LiNi3Al4 (P4/mmm); DFT-r2SCAN; calculated band-gap energy: 0.0 eV
β-gallium selenide; DFT-HSE06; calculated band-gap energy: 1.8 eV; vs measured: band gap 2.0 eV
rhombohedral CaMg4Pb2Ge (R-3m, no. 166); DFT-r2SCAN; calculated band-gap energy: 0.0 eV
rhombohedral PbTiF6 (R-3m, no. 166); DFT-HSE06; calculated band-gap energy: 6.0 eV
tetragonal SrH2 (strontium hydride) (I4/mmm, no. 139); DFT-HSE06; calculated band-gap energy: 1.6 eV
CaGeN2 (Pna21); DFT-r2SCAN; calculated band-gap energy: 3.5 eV
wurtzite-kesterite Ag2ZnSiS4; DFT-HSE06; calculated band-gap energy: 2.9 eV; vs measured: optical gap 3.28 eV (at an unstated temperature, by diffuse reflectance spectroscopy)
tetragonal Zr2TcCd (P4/mmm, no. 123); DFT-r2SCAN; calculated band-gap energy: 0.0 eV
monoclinic Cs4SnSiP4 (C2, no. 5); DD-r²SCANH with spin-orbit coupling; calculated band-gap energy: 2.3 eV
orthorhombic InAlSiO4 (Pna2_1, no. 33); DFT-HSE06; calculated band-gap energy: 3.1 eV
hexagonal CaCuP (P6_3/mmc, no. 194); PBE0; calculated band-gap energy: 1.2 eV; vs measured: CaCuP (hexagonal, planar Cu-P sheets, P63/mmc): optical gap 2.5 eV (film, optical transmission and reflection)
Cu4TiTe4 (I-42m); DD-r²SCANH with spin-orbit coupling; calculated band-gap energy: 1.4 eV